rev-vdW-DF2 predicts that WReS4 (P-6m2) (at 3 GPa) has a mean atomic volume of 16.8 A^3/atom. PET-OMat-S (machine-learned potential) predicts that ZnCdS2 (Cm) has a mean atomic volume of 23.1 A^3/atom. SevenNet-l3i5 (machine-learned potential) predicts that NiCoCu (I4mm) has a mean atomic volume of 11.1 A^3/atom. SevenNet-l3i5 (machine-learned potential) predicts that PdCoMn2 (P4/mmm) (uniaxial [001] strain of +1%) has a mean atomic volume of 13.5 A^3/atom. PBEsol predicts that InGa4As5 (I-4) has a mean atomic volume of 23.7 A^3/atom. PBEsol gives NbV2C2Sn (Imm2) (under 3 GPa pressure) a mean atomic volume of 14.8 A^3/atom. PET-MAD-S 1.6 (machine-learned potential) predicts that wurtzite SiC has a mean atomic volume of 10.4 A^3/atom. In the lab, it shows a volume of 10.34 Å³/atom (diffraction). PET-OMAD-S (machine-learned potential) predicts that CuPt-type GaInAs2 ((0001) in-plane biaxial strain of -0.5%) has a mean atomic volume of 25.3 A^3/atom.